Computed values

NiPS3 (C2/m), +0.5% biaxial strain in the (001) plane by r²SCAN+rVV10 → reciprocal of the direction-averaged inverse hole effective mass 1.017 m₀, maximum local spin moment 1.362 Bohr magnetons, ΔE vs. the undeformed cell 0.486 meV per atom, avg. in-plane stress (+ = tension) 0.954 GPa; vs observed: unstrained NiPS3 (monoclinic layered honeycomb, C2/m): ordered moment = 1.05 μB (for Ni, quoted from earlier experiment)
Ge3Si3N8 (Pm, No. 6), -1.5% biaxial strain in the (001) plane by PBEsol (remark: doubtful) → reciprocal of the direction-averaged inverse hole effective mass 7.769 m₀
SbSBr (antimony sulfobromide) (Pnma, No. 62), +2.4% biaxial strain in the (100) plane by LDA (remark: doubtful) → reciprocal of the direction-averaged inverse hole effective mass 0.776 m₀
delafossite LuAgO2 (R-3m) by PBE (remark: doubtful) → reciprocal of the direction-averaged inverse hole effective mass 0.739 m₀
Pd3P2S8 (palladium thiophosphate) (P-3m1, No. 164) by PBE+D3(BJ) → reciprocal of the direction-averaged inverse hole effective mass 1.225 m₀
MgZnSe2 (P3m1) by rSCAN → reciprocal of the direction-averaged inverse hole effective mass 0.430 m₀
HfSn2SiO8 (Pmmm, No. 47) by mBJ → reciprocal of the direction-averaged inverse hole effective mass 2.622 m₀
HfSSe (C2/m), +2.4% shear strain between [010] and [100] by optB86b-vdW → reciprocal of the direction-averaged inverse hole effective mass 0.283 m₀
Y2ScAlO6 (P-6m2, No. 187) by r2SCAN → reciprocal of the direction-averaged inverse hole effective mass 1.488 m₀, Voigt–Reuss–Hill shear modulus 79.20 GPa, VRH Young's modulus 206.3 GPa, C11 261.4 GPa, C12 132.9 GPa
Ga4AsP3 (P-43m), +2.4% uniaxial strain along [110] by PBE+D4 → reciprocal of the direction-averaged inverse hole effective mass 0.166 m₀, ΔE vs. the undeformed cell 4.810 meV per atom, axial stress under uniaxial loading (tensile positive) 3.019 GPa
Cd3S2Se (Cm, No. 8) by vdW-DF2 → reciprocal of the direction-averaged inverse hole effective mass 0.215 m₀
Sr2MnO4 (I4/mmm, No. 139), -0.8% biaxial strain in the (001) plane by PBE (remark: doubtful) → reciprocal of the direction-averaged inverse hole effective mass 1.976 m₀
Zr2GeSiO8 (I-4, No. 82), -3.6% uniaxial strain along [001], other dimensions held by PBE (remark: doubtful) → reciprocal of the direction-averaged inverse hole effective mass 2.618 m₀
Ca2BiNbO6 (Pmm2, No. 25) by r²SCAN+rVV10 (remark: doubtful) → reciprocal of the direction-averaged inverse hole effective mass 1.167 m₀
CdMnSe2 (Pm, No. 6), +2% biaxial strain in the (100) plane by LDA (remark: doubtful) → reciprocal of the direction-averaged inverse hole effective mass 0.358 m₀
GeSi5C6 (P3m1, No. 156), -1.5% uniaxial strain along [11-20] by PBE → reciprocal of the direction-averaged inverse hole effective mass 0.592 m₀